Benchmark for Ba3Cr2O8 (R-3m)

Volume. Calculations give 16.3 Å³/atom with B3LYP, 15.71 Å³/atom with HSE06 hybrid DFT, 16.78 Å³/atom with BLYP, 15.18 Å³/atom with HSE06+D3, 14.64 Å³/atom with DFT-LDA, 16.07 Å³/atom with DFT (PBE), 15.69 Å³/atom with PBE0, 15.42 Å³/atom with r²SCAN+rVV10, 15.47 Å³/atom with r²SCAN0, 15.69 Å³/atom with r²SCAN+U, 15.12 Å³/atom with HSEsol, 15.22 Å³/atom with DFT (PBEsol), 15.61 Å³/atom with r²SCANh and 15.68 Å³/atom with r2SCAN meta-GGA. Measurements give 15.68 Å³/atom (296 K, diffraction) and 15.74 Å³/atom (diffraction).

Density. Calculations give 5.34 g/cm³ with r²SCAN+rVV10, 5.25 g/cm³ with r2SCAN meta-GGA and 5.071 g/cm³ with DFT (PBE). Experiment gives 5.25 g/cm³ (hexagonal, 298 K).

Lattice constant c. Calculations give 21.68 Å with revPBE, 21.33 Å with r²SCAN+rVV10, 21.3 Å with PBE0, 21.48 Å with DFT (PBE), 21.36 Å with PBE+D3, 21.38 Å with r2SCAN meta-GGA, 21.21 Å with DFT (PBEsol), 21.34 Å with r²SCAN+D4, 21.34 Å with r²SCAN+D3, 21.02 Å with DFT-LDA, 21.31 Å with HSE06 hybrid DFT, 21.76 Å with RPBE, 21.32 Å with r²SCANh and 21.69 Å with BLYP. Experiment gives 21.388 Å (diffraction), 21.388 Å (296 K, diffraction) and 21.368 Å (hexagonal (rhombohedral) high-temperature phase, 200 K, hexagonal setting, neutron powder diffraction).

Lattice constant a. Calculations give 5.741 Å with r²SCANh, 5.684 Å with DFT (PBEsol), 5.725 Å with r²SCAN0, 5.759 Å with PBE0, 5.762 Å with HSE06 hybrid DFT, 5.6 Å with DFT-LDA, 5.746 Å with PBE+D3, 5.903 Å with BLYP, 5.743 Å with r2SCAN meta-GGA, 5.706 Å with r²SCAN+rVV10, 5.68 Å with HSEsol, 5.804 Å with DFT (PBE), 5.771 Å with revPBE+D3 and 5.687 Å with HSE06+D3. Measurements give 5.745 Å (296 K, diffraction) and 5.73 Å (hexagonal (rhombohedral) high-temperature phase, 200 K, hexagonal setting, neutron powder diffraction).